DFT results

We ran PET-OMAD-S (machine-learned potential) on the (11-20) surface of Lu2Te3 (R-3) (11.0 Å film) and found that its surface energy is 0.5 J/m2.
We ran HSE06 on Cd substituting for Sn in ilmenite zinc metastannate (with 12.5% cadmium) and found that its theoretical widest gap near the Fermi level is 1.950 eV, its theoretical gap between filled and empty levels is 1.224 eV, its net spin moment of the cell is 2 μB and its largest spin moment on one atom is 0.304 μB. When undoped ZnSnO3 (R-3) is measured, the band gap is 3.7 eV (powder, optical absorption).
We ran r2SCAN+rVV10 on a (001) slab of Ni4Nb (Imma) (12.2 Å thick layer) and found that its density of states within about 0.2 eV of the Fermi level is 0.751 states/eV per atom.
We ran r2SCAN on Al3CuMg3Ge2 (P-62m) and found that its density of states within about 0.2 eV of the Fermi level is 0.282 states/eV per atom.
When a (110) slab of AlCo3 (Fm-3m) (7.9 Å thick layer) is calculated with LDA, the net moment is 0.9 μB/atom.
We ran r2SCAN on Ag3Rb2CsP2 (R-3m) (remark: doubtful) and found that its hole mass (harmonic mean over directions) is 0.733 m_e.
We ran r2SCAN+rVV10 on a two-dimensional crystal of PtSSe (R-3m) (2-layer) and found that its ionization energy is 6.4 eV.
We ran HSE06 on Si substituting for Ga in ScInGa2N4 (C2/m) (1 in 8) (remark: doubtful: it includes the strain energy of another functional's geometry) and found that its substitution energy is 0.9 eV.